DFT results

DFT-r2SCAN run on B20 NiSi finished: average volume per atom = 11.1 Å3/atom; vs experiment: NiSi (Pnma): volume 12.15 Å³/atom (diffraction)
r2SCAN+U run on triclinic SnVO(PO4) (P-1) finished: maximum local magnetic moment = 1.53 Bohr magnetons, magnetization = 0.00 T, energy by which FM order is favored over the best competing order = -1 meV per magnetic atom
r2SCAN, with independent particles run on trigonal lithium zinc germanide Li6ZnGe2 (P3m1) finished: film extinction coefficient at 248 nm = 2.73, film n at 248 nm = 1.22
DFT-PBEsol run on CaCu4In (F-43m) finished: K0 = 101 GPa